K4CuGe2O7 (space group P-1)
functional: HSE06
calculated least direct gap: 3.95 eV

CsK2CoH6 (space group R-3)
functional: HSE06
calculated least direct gap: 4.27 eV
calculated band gap with spin-orbit coupling: 4.22 eV

gamma-cadmium(II) hydroxide
functional: HSE06
calculated least direct gap: 3.54 eV
calculated band gap with spin-orbit coupling: 3.41 eV
experiment: Cd(OH)2 (P-3m1): band gap 4.45 eV (nanostructure, 40 nm, optical absorption)

maricite-type sodium manganese(II) phosphate
functional: r2SCAN+U
calculated least direct gap: 4.04 eV

Na(O2)2 (space group P4/mbm)
functional: HSE06
calculated least direct gap: 1.45 eV

CdSrNa₂F₆ (space group P2₁/c)
functional: r²SCAN
calculated least direct gap: 5.57 eV

RuGa3 (space group P42/mnm)
functional: GW (G0W0@r2SCAN)
calculated least direct gap: 1.12 eV
quasiparticle weight at valence top: 0.77
quasiparticle weight at conduction bottom: 0.77
calculated band gap with spin-orbit coupling: 0.80 eV
calculated least direct gap with spin-orbit coupling: 1.13 eV

HfDy₃Rb₃Se₈ (space group R-3m)
functional: r2SCAN+rVV10
remark: 4f levels left out
calculated least direct gap: 1.83 eV
calculated band gap with spin-orbit coupling: 1.65 eV
calculated least direct gap with spin-orbit coupling: 1.65 eV

WCaNa₂F₈ (space group Pmmm)
functional: r2SCAN+U
calculated least direct gap: 3.59 eV
calculated band gap with spin-orbit coupling: 3.61 eV

RuInF₆ (space group C2/m)
functional: HSE06
calculated least direct gap: 2.89 eV

KSr2NpO5 (space group Immm)
functional: HSE06
calculated least direct gap: 3.28 eV

K2SrF4 (space group Pbam)
functional: HSE06
calculated least direct gap: 8.11 eV
calculated band gap with spin-orbit coupling: 8.09 eV

trimagnesium diarsenide (Mg₃As₂) (space group R-3c)
functional: HSE06
calculated least direct gap: 1.52 eV
calculated band gap with spin-orbit coupling: 1.49 eV
experiment: Mg3As2 (cubic, Ia-3): band gap 2.6 eV

aluminium selenide (Al₂Se₃) (space group P3m1)
functional: HSE06
calculated least direct gap: 2.66 eV
calculated band gap with spin-orbit coupling: 2.10 eV
experiment: Al2Se3 (defect wurtzite, P63mc): band gap 3.1 eV (300 K)

Zr₃Y₄O₁₂ (space group P-1)
functional: HSE06
calculated least direct gap: 5.88 eV
calculated band gap with spin-orbit coupling: 5.87 eV

C₂H₈BrN (space group C2/c)
functional: HSE06
calculated least direct gap: 6.30 eV
calculated band gap with spin-orbit coupling: 6.04 eV